Simulation summary

At the r2SCAN+D3(BJ)-ATM level, a two-dimensional crystal of 3R-tungsten disulfide (R3m, #160) (5L) (remark: doubtful) shows an ionisation energy of 5.4 eV. When WS2 (R3m) is measured, the ionisation energy is 5.74 eV (film, 1 layer). At the PBE+D3(BJ) level, the (110) surface of NaLiO4 (P2/m) (10.2 Å film) shows a DOS near EF (about ±0.2 eV) of 0.955 states/eV per atom.